{"compound": "AlIn3S4", "space_group": "#221", "method": "MVS", "remark": "doubtful", "mean density of states in a window of roughly ±0.2 eV centred on E_F [states/eV per atom]": 0.423}
{"compound": "LaNiZnGa2", "space_group": "#119", "method": "HSE06", "volume per atom [Å³/atom]": 18.7}
{"compound": "TiAuIn2", "space_group": "#123", "method": "r²SCAN+SOC", "volume per atom [Å³/atom]": 19.0}
{"compound": "cobalt distannide", "space_group": "#225", "system": "+1% biaxial strain parallel to (001)", "method": "r2SCAN", "density ρ [g cm⁻³]": 8.393, "⟨d_NN⟩ [angstrom]": 2.671, "shortest Sn nearest-neighbour distance [angstrom]": 2.671, "largest Sn–ligand distance in the first coordination shell [angstrom]": 2.671, "strain perpendicular to the (001) plane [%]": -0.699}
{"compound": "Co2NiAl", "space_group": "#123", "system": "uniaxial [110] strain of -3%, laterally clamped", "method": "r²SCAN+rVV10", "theoretical band-gap energy [eV]": 0.00}
{"compound": "La3LuAu4O4", "space_group": "I4mm", "method": "r2SCAN", "density ρ [g cm⁻³]": 10.15, "⟨d_NN⟩ [angstrom]": 2.518, "cell length a [angstrom]": 5.633, "c-axis lattice parameter [angstrom]": 14.89, "mean bond length between the Au site and its 5 nearest neighbours [angstrom]": 3.086}
{"compound": "PtCu3Ag2", "space_group": "P-3m1", "method": "r2SCAN", "remark": "doubtful", "wavenumber of the lowest-lying optical phonon at the Brillouin zone centre (negative if imaginary) [1/cm]": 42.11}
{"compound": "La2W4Pb2SiGeC2", "space_group": "#107", "method": "PBEsol", "volume per atom [Å³/atom]": 18.2}
{"compound": "Ba3CaO4", "space_group": "#65", "method": "PBEsol", "remark": "without LO-TO splitting", "top zone-centre optical mode [1/cm]": 433}
{"compound": "TaIrCoAl", "space_group": "#160", "system": "(110) biaxial strain, ε_∥ = -3%, ε_⊥ = 0", "method": "MACE-MPA-0 (machine-learned potential)", "highest zone-center phonon frequency of the computed cell [1/cm]": 338.8, "elastic strain energy [meV atom⁻¹]": 47.98, "mean biaxial stress (tension positive) [GPa]": -19.68}
{"compound": "BSeCl", "space_group": "#38", "system": "under uniaxial strain of +1% in the [010] direction", "method": "r²SCAN+rVV10", "theoretical band-gap energy [eV]": 2.26}
{"compound": "AuInSe2", "space_group": "#160", "method": "LAK", "mean density of states in a window of roughly ±0.2 eV centred on E_F [states/eV per atom]": 0.218, "average electron speed at the Fermi level [10⁵ m/s]": 1.981}
{"compound": "SrIn2Se4", "space_group": "I422", "method": "WC", "volume per atom [Å³/atom]": 28.2}
{"compound": "TiSHI", "space_group": "#160", "method": "PBE0", "theoretical lowest direct bandgap [eV]": 2.745}
{"compound": "SrCa2Zn", "space_group": "#99", "method": "HSE06", "theoretical band-gap energy [eV]": 0.00}
{"compound": "LiScI4", "space_group": "P2/m", "method": "PET-OMat-S+D3(BJ) (machine-learned potential)", "highest zone-center phonon frequency of the computed cell [1/cm]": 282.0}
{"compound": "WPtAl2", "space_group": "P4/mmm", "method": "RPA@r²SCAN", "remark": "doubtful: it includes the strain energy of another functional's geometry", "E_f [eV/atom]": -0.43}
{"compound": "TiPd2", "space_group": "#69", "method": "PBEsol", "volume per atom [Å³/atom]": 14.9}
{"compound": "IrRe3", "space_group": "#221", "method": "r²SCAN-L", "mean density of states in a window of roughly ±0.2 eV centred on E_F [states/eV per atom]": 0.776, "average electron speed at the Fermi level [10⁵ m/s]": 5.352}
{"compound": "Mg2TiSn", "space_group": "#123", "method": "r2SCAN", "ρλ perpendicular to the c-axis [10⁻¹⁶ Ω m²]": 16.11, "bulk resistivity × MFP, c direction [10⁻¹⁶ Ω m²]": 18.77}
{"compound": "CdZn3SeTe3", "space_group": "#160", "method": "Stillinger-Weber (force field)", "bulk modulus B [GPa]": 59}
{"compound": "TaGeSi", "space_group": "#65", "method": "HISS+SOC", "volume per atom [Å³/atom]": 15.1}
{"compound": "vanadium digermanide", "space_group": "#180", "system": "constrained to the TiGe2 lattice", "method": "r2SCAN", "remark": "without LO-TO splitting", "top zone-centre optical mode [1/cm]": 231}
{"compound": "hexagonal close-packed elemental lead", "system": "initial structure: C2/m", "experiment": "Pb (Fm-3m): shear modulus = 5.4 GPa (approximate), Young's modulus = 16 GPa, Poisson's ratio = 0.45 (298 K), longitudinal speed of sound = 2.16 km/s (polycrystal, 295 K), transverse speed of sound = 700 m/s (rolled)", "method": "PET-OMAD-S (machine-learned potential)", "arithmetic mean of the Voigt and Reuss shear moduli [GPa]": 7.59, "VRH Young's modulus [GPa]": 21.41, "energy relative to fcc [meV atom⁻¹]": 6.76, "Poisson's ratio (Hill)": 0.410, "longitudinal sound speed in the polycrystalline material [km s⁻¹]": 2.083, "speed of sound (shear waves, polycrystal) [km s⁻¹]": 0.814}
{"compound": "Mo2SiGe3", "space_group": "#38", "method": "PBEsol", "bulk modulus B [GPa]": 189}
{"compound": "BaFeO3", "space_group": "#221", "system": "-1.5% biaxial strain parallel to (001)", "experiment": "unstrained BaFeO3 (cubic perovskite, Pm-3m): saturation moment per atom = 0.7 μB (powder, in a saturating field, magnetisation)", "method": "r2SCAN", "magnetization M [Bohr magnetons per atom]": 0.80}
{"compound": "SiIn", "space_group": "#8", "system": "constrained to the SiSn lattice", "method": "PBEsol", "remark": "doubtful", "mean density of states in a window of roughly ±0.2 eV centred on E_F [states/eV per atom]": 0.396}
{"compound": "RbYO2", "space_group": "R-3m", "method": "PBEsol", "remark": "without LO-TO splitting", "top zone-centre optical mode [1/cm]": 467}
{"compound": "CsNaCd2P2", "space_group": "#164", "method": "PBEsol", "E_f [eV/atom]": -0.31}
{"compound": "NaLi2VS2Se2", "space_group": "#35", "method": "r²SCAN+D3(BJ)-ATM", "one-third of the trace of the high-frequency dielectric tensor": 3.050, "long-wavelength refractive index n_∞ averaged over polarisation directions": 1.746}
{"compound": "TaNb", "space_group": "#227", "method": "LDA", "mean density of states in a window of roughly ±0.2 eV centred on E_F [states/eV per atom]": 1.352, "average electron speed at the Fermi level [10⁵ m/s]": 5.615, "arithmetic mean of the Voigt and Reuss shear moduli [GPa]": 57.56, "VRH Young's modulus [GPa]": 158.1, "single-crystal elastic constant C11 [GPa]": 304.8, "single-crystal elastic constant C12 [GPa]": 159.5}
{"compound": "BaMgTe2", "space_group": "R-3m", "method": "PET-OMAD-S (machine-learned potential)", "remark": "without LO-TO splitting", "top zone-centre optical mode [1/cm]": 202}